Calculated properties

| Formula | Space group | experiment | Theory | Enthalpy of formation [eV atom⁻¹] |
|---|---|---|---|---|
| Ti2ZrO5 | C2/m, #12 | - | r²SCAN+U | -3.2 |
| HfMoFeCo3Al2 | Pmm2 | - | r²SCAN | -0.3 |
| Ni2GaAlS5 | P63mc | - | r²SCAN | -0.8 |
| GeB4CO6 | F-43m, #216 | - | r²SCAN | -1.9 |
| Ca8Ti5Re3O24 | P-1 | - | r²SCAN+U | -3.1 |
| Fe3Sc2Si3 | Im-3m, #229 | - | r²SCAN | -0.4 |
| tellurite (TeO2) | - | formation enthalpy -323 kJ/mol (orthorhombic) | r²SCAN | -1.1 |
| ZrGa2O5 | P4/mmm, #123 | - | r²SCAN | -2.5 |
| TiAlScSrO6 | P21/c, #14 | - | r²SCAN | -3.5 |
| V8Fe13Mg3O32 | C2/m, #12 | - | r²SCAN | -2.2 |
| SbTeI | P3m1, #156 | SbTeI (C2/m): formation enthalpy -55.9 kJ/mol (at 298 K, by electromotive force measurements) | r²SCAN+rVV10 | -0.3 |
| VCo2O5 | C2/c, #15 | - | r²SCAN+U | -1.7 |